r²SCAN predicts that a boron dopant on a carbon site (next to 5 Ti and 1 Zr) in C1 N1 Ti1 Zr1 in P4mm, no. 99 (site fraction 1/8) has an a-axis length of 3.185 Å, a unit-cell parameter c of 9.007 Å, a ⟨dNN⟩ (dopant site, 6-fold coordination) of 2.240 Å and a per-atom volume change ΔV/V0 of 0.667 %.

HSE06 predicts that Mo1 Se6 Ta1 W1 in Cm, no. 8 has an average DOS within approximately ±0.4 eV of the Fermi level of 0.262 states/eV per atom.

r²SCAN predicts that Bi3 In1 Pd4 in Imm2, no. 44 has a bulk modulus B0 of 100 GPa.

PBEsol predicts that Al5 Co2 Ni2 Ru1 in P4mm, no. 99 has a volume of 11.9 Å3/atom.

Measurements on MoAs2 (C2) find a volume of 16.77 Å³/atom (diffraction). PBEsol gives MoAs2 in Cmc21 a volume of 16.7 Å3/atom.

PBEsol predicts that the (10-10) surface plane of Ag3 Mg1 Zn3 in P63/m, no. 176 (slab thickness = 13.0 Å) has a WF of 4.55 eV.

optB88-vdW gives Hf2 In1 N4 Zr3 in C2/m, no. 12 (remark: doubtful: it includes the strain energy of another functional's geometry) a ΔE_mix vs. C2/m InHf5N4 and C2/m InZr5N4 of -5.259 meV per atom.

BEEF-vdW predicts that EuOF (europium oxyfluoride) in R-3m, no. 166 has an average DOS within approximately ±0.2 eV of the Fermi level of 1.236 states/eV per atom, a spin polarization near EF of 100 % and a maximum atom-resolved spin moment of 6.043 μ_B.

LDA gives the (110) surface of WIr2Ga in P4/mmm (4.0 Å film) an average DOS within approximately ±0.2 eV of the Fermi level of 0.954 states/eV per atom.

MACE-MPA-0 (machine-learned potential) gives Rh3Ni7 in C2/m a softest optical mode frequency at q = 0 (negative if unstable) of 99.37 cm^-1.

r²SCAN predicts that Cu4In4Se5S3 in Imm2 has an avg. distance from Se to its 4 NNs of 2.520 Å.

PBEsol gives Hf1 Mg1 N2 in Fdd2, no. 43 (remark: doubtful: it relaxed to a cell whose proportions differ from the given one's by over 8%) a photon energy at which the absorption coefficient reaches 10 μm⁻¹ of 3.505 eV, a power reflection coefficient at 589 nm of 20.53 %, a real part of the complex refractive index at 589 nm of 2.657, an extinction coefficient at 589 nm of 0.000, a real part of the complex refractive index at 193 nm of 2.322 and an extinction coefficient at 193 nm of 2.358.